{"compound": "lithium ruthenium fluoride LiRuF6", "space_group": "R-3", "method": "MS2", "theoretical energy band gap [eV]": 1.66}
{"compound": "nickel silicide NiSi2", "space_group": "Fm-3m", "system": "under biaxial strain of -2.25% in the (110) plane", "method": "HSE06", "mean atomic volume [A^3/atom]": 12.7, "measured": "unstrained NiSi2 (Fm-3m): volume = 13.17 Å³/atom (diffraction)"}
{"compound": "Ga3 In1 P2 Sb2", "space_group": "P3m1", "method": "r²SCAN+D3(BJ)-ATM", "mean atomic volume [A^3/atom]": 25.5}
{"compound": "TaNbPt2Pd8 intermetallic", "space_group": "C2/m", "system": "uniaxial strain ε = +1.5% along [100]", "method": "PBEsol", "lowest Γ-point phonon frequency excluding acoustic modes (imaginary reported as negative) [cm-1]": 67.80}
{"compound": "ordered ZrTe0.5S0.5", "space_group": "Pmc21", "method": "LDA", "D(E) averaged from about 0.4 eV below to about 0.4 eV above E_F [states/eV per atom]": 0.501}
{"compound": "calcium lanthanum iron carbide CaLaFe2C2", "space_group": "Imma", "method": "PBEsol", "bulk modulus B_0 [GPa]": 67}
{"compound": "Ba2PtAu intermetallic", "space_group": "Amm2", "system": "P = 1.5 GPa", "method": "SevenNet-l3i5 (machine-learned potential)", "remark": "without LO-TO splitting", "highest phonon wavenumber at q = 0 (without LO–TO splitting) [cm-1]": 96}
{"compound": "InGa2P2Sb", "space_group": "Imm2", "method": "DD-PBE0", "theoretical energy band gap [eV]": 0.51}
{"compound": "Os1 Se1 Te1", "space_group": "Pmn21", "method": "r²SCAN", "theoretical direct band gap [eV]": 1.173}
{"compound": "Mg4Cu3In", "space_group": "P4/mmm", "method": "HSE06", "E_form [eV per atom]": -0.08}
{"compound": "lanthanum scandium gallium nitride LaSc2Ga2N5", "space_group": "R-3m", "method": "PBEsol", "remark": "without LO-TO splitting", "highest phonon wavenumber at q = 0 (without LO–TO splitting) [cm-1]": 611}
{"compound": "HgBe4Se2Te3", "space_group": "R3m", "method": "SevenNet-0 (machine-learned potential)", "polycrystalline shear modulus in the Voigt-Reuss-Hill approximation [GPa]": 12.32, "Young's modulus (Voigt–Reuss–Hill average) [GPa]": 34.50, "c11 [GPa]": 74.03, "c12 [GPa]": 41.86, "c13 [GPa]": 49.33, "c33 [GPa]": 94.05}
{"compound": "Ti3MoIn2 intermetallic", "space_group": "P4/mmm", "method": "PBEsol", "theoretical energy band gap [eV]": 0.00}
{"compound": "AgCu2In intermetallic", "space_group": "Ama2", "method": "SCAN", "D(E) averaged from about 0.2 eV below to about 0.2 eV above E_F [states/eV per atom]": 0.307}
{"compound": "TiZnGa intermetallic", "space_group": "P-6m2", "method": "MS2", "D(E) averaged from about 0.2 eV below to about 0.2 eV above E_F [states/eV per atom]": 0.392, "average band velocity magnitude at E_F [10⁵ m/s]": 3.740}
{"compound": "LiTaIrAl", "space_group": "F-43m", "system": "+1.5% biaxial strain in the (001) plane", "method": "r²SCAN", "mean atomic volume [A^3/atom]": 14.6}
{"compound": "Al1 As1 Ga2 P2", "space_group": "Imm2", "system": "+3% (010) biaxial strain, out-of-plane dimension fixed", "method": "r²SCAN", "theoretical energy band gap [eV]": 1.64}
{"compound": "Al2 Ga2 N3 P1", "space_group": "Cmm2", "system": "under biaxial strain of +1.5% in the (001) plane", "method": "MS0", "ΔE vs. the undeformed cell [meV per atom]": 4.465, "mean biaxial stress (tension positive) [GPa]": 3.741}
{"compound": "Ge1 S1 Sc4 Te6", "space_group": "P-3m1", "method": "r²SCAN+rVV10", "remark": "doubtful: the gap is so narrow that the bands may be inverted", "hole effective mass (harmonic mean over directions) [m0]": 0.377}
{"compound": "barium strontium oxide BaSr3O3", "space_group": "R3m", "method": "MACE-MPA-0+D3(BJ) (machine-learned potential)", "E_form [eV per atom]": -2.30}
{"compound": "ordered NbAs0.4P0.6", "space_group": "P-6m2", "method": "LDA", "E_form [eV per atom]": -0.95}
{"compound": "nickel niobium oxide NiNb2O6", "space_group": "C2/m", "method": "PBEsol", "bulk modulus B_0 [GPa]": 118}
{"compound": "LaPrPt10 intermetallic", "space_group": "Immm", "method": "PBEsol", "net magnetic moment μ [μB/atom]": 0.15}
{"compound": "calcium scandium antimonide CaScSb", "space_group": "P4/nmm", "method": "PET-OMAD-S (machine-learned potential)", "c44 [GPa]": 29.29, "Poisson's ratio ν_H in the Hill approximation": 0.233, "isotropic aggregate V_P [km s⁻¹]": 4.565, "transverse wave speed c_T in a polycrystalline solid [km s⁻¹]": 2.695, "Θ_D (elastic) [K]": 298.9}
{"compound": "barium lanthanum zinc silicide BaLaZn2Si2", "space_group": "P-3m1", "system": "+2% (0001) biaxial strain, out-of-plane dimension fixed", "method": "r²SCAN", "lowest Γ-point phonon frequency excluding acoustic modes (imaginary reported as negative) [cm-1]": 69.64}
{"compound": "Ta2NbAu intermetallic", "space_group": "P4/mmm", "method": "HSE06", "D(E) averaged from about 0.2 eV below to about 0.2 eV above E_F [states/eV per atom]": 0.685, "average band velocity magnitude at E_F [10⁵ m/s]": 4.535, "polycrystalline shear modulus in the Voigt-Reuss-Hill approximation [GPa]": 61.89, "Young's modulus (Voigt–Reuss–Hill average) [GPa]": 168.4, "c11 [GPa]": 282.2, "c12 [GPa]": 181.2}
{"compound": "SrCaPt2Ge6", "space_group": "Amm2", "method": "r²SCAN", "remark": "without LO-TO splitting", "highest phonon wavenumber at q = 0 (without LO–TO splitting) [cm-1]": 248}
{"compound": "cadmium hafnium nitride CdHfN2", "space_group": "R-3m", "method": "HSE06", "lowest Γ-point phonon frequency excluding acoustic modes (imaginary reported as negative) [cm-1]": 66.77}
{"compound": "bismuth chromium aluminum oxide Bi2CrAlO6", "space_group": "R3", "method": "B3PW91", "theoretical energy band gap [eV]": 3.93}
{"compound": "Br1 O1 Sb1", "space_group": "P4/nmm", "method": "r²SCAN", "lowest Γ-point phonon frequency excluding acoustic modes (imaginary reported as negative) [cm-1]": -67.44}
{"compound": "As1 Pt2 Te1", "space_group": "P-6m2", "method": "SCAN", "E_form [eV per atom]": -0.30}
{"compound": "cesium potassium lanthanum chloride Cs2KLaCl6", "space_group": "Fm-3m", "method": "PBEsol", "remark": "without LO-TO splitting", "highest phonon wavenumber at q = 0 (without LO–TO splitting) [cm-1]": 275}